| Formula | Symmetry | Case | Theory | Remark | Result | experiment |
|---|---|---|---|---|---|---|
| YCo2Zn | R3m | (11-20) surface, 8.0 Å film | r2SCAN | - | net spin moment 0.65 μB per atom | - |
| CoNi$_2$Cu$_3$Al$_6$ | Cmmm | Cd atom occupying an Al lattice site (8-fold site), 4.17% Cd | PBEsol | - | electronic DOS in a window of about ±0.4 eV centered on the Fermi energy 0.329 states/eV per atom; spin polarisation in the vicinity of the Fermi level -1.40 %; cell spin magnetic moment 0.567 Bohr magnetons; highest spin magnetic moment among all atomic sites 0.149 Bohr magnetons | - |
| Fe$_3$RhCo$_2$(110) slab | P4/mmm | 8.1 Å film | r2SCAN | - | electronic DOS in a window of about ±0.2 eV centered on the Fermi energy 0.441 states/eV per atom; spin polarisation in the vicinity of the Fermi level -46.55 %; highest spin magnetic moment among all atomic sites 3.220 Bohr magnetons | - |
| Sn2Si5 | C2/m | - | PBEsol | - | heat of formation 0.10 eV per atom | - |
| InGa$_4$Al$_2$N$_7$ | Cm | neutral N vacancy defect (site 3 of 7), 42-atom cell, from the pure elements | PBEsol | doubtful: it relaxed to a cell whose proportions differ from the given one's by over 8% | ΔE$_f$ 3.17 eV | - |
| CuFeSb | R3m | - | BEEF-vdW | - | electronic DOS in a window of about ±0.4 eV centered on the Fermi energy 0.608 states/eV per atom; spin polarisation in the vicinity of the Fermi level -17.57 %; highest spin magnetic moment among all atomic sites 2.588 Bohr magnetons | CuFeSb (P4/nmm): ordered moment 1.5 μB (for Fe, neutron powder diffraction) |
| Ag$_2$AlBSe$_4$ | I$\bar{4}$ | - | HSE03 | - | calculated E$_g$^dir 2.259 eV | - |
| CsHS2O7 | P-1 | (010) surface, 7.6 Å film | r2SCAN | - | ionization potential 8.17 eV | - |
| orthorhombic Co$_2$Si | - | Au atom occupying a Si lattice site, 1 in 8 | MACE-MPA-0 (machine-learned potential) | - | substitution energy 3.43 eV | - |
| TiTaCo2 | P4/mmm | - | PBEsol | - | incompressibility 225 GPa | - |
| YTaGe | I4/mmm | neutral Ta vacancy defect, 30-atom cell | WC | - | electronic DOS in a window of about ±0.4 eV centered on the Fermi energy 0.891 states/eV per atom | - |
| L12 TiAl3 | Pm-3m | (111) surface, 11.4 Å film | r2SCAN | - | avg. NN distance r$_{NN}$ 2.731 Å; z$_{max}$ − z$_{min}$ of the slab's atomic positions 9.495 Å; closest atom–atom distance 2.669 Å | - |
| double perovskite NaBa$_2$O$_6$I | - | - | PBEsol | - | heat of formation -1.93 eV per atom | - |
| Au$_2$Cu$_3$Zn$_3$ | Pmmm | neutral Au vacancy defect, 32-atom cell, from the pure elements | SevenNet-l3i5 (machine-learned potential) | - | ΔE$_f$ 0.97 eV | - |
| HfRu$_6$Zn | P$\bar{6}$m2 | - | r2SCAN | - | V/N 14.4 A^3/atom | - |
| K$_4$H$_3$F | I4/mmm | neutral K vacancy defect (next to 2 F and 4 H), 32-atom cell | PBEsol | - | cell spin magnetic moment 1 Bohr magnetons; highest spin magnetic moment among all atomic sites 0.047 Bohr magnetons | - |
| Ru$_2$Ir | P$\bar{3}$m1 | - | LDA | - | electronic DOS in a window of about ±0.2 eV centered on the Fermi energy 0.815 states/eV per atom | - |
| SnSi3C2Ge2 | P3m1 | (11-20) surface, 7.2 Å film | PBEsol | - | electron affinity χ 4.48 eV | - |
| Ca2AgAl7 | P4mm | neutral C interstitial, 40-atom cell, from the pure elements | BEEF-vdW | doubtful: it includes the strain energy of another functional's geometry | ΔE$_f$ 2.31 eV | - |
| Sc$_3$Pd$_2$Cu(110) slab | P4/mmm | 9.2 Å film | TM | - | workfunction 3.60 eV | - |
| Ba3HfSn2O9 | P-3m1 | In substituting for Sn, 1 in 6 | r2SCAN+D3(BJ) | doubtful | cell spin magnetic moment 1 Bohr magnetons | - |
| ZrGeSeTe$_3$ | Cmc2$_1$ | - | HSE06+D3 | - | calculated E$_g$^dir 1.189 eV | - |
| NaLi$_2$CrO$_4$(100) slab | I$\bar{4}$2m | 12.5 Å film | PBEsol | - | workfunction 4.16 eV | - |
| K$_2$FeRuO$_6$ | R$\bar{3}$m | - | PBEsol | - | V/N 11.3 A^3/atom | - |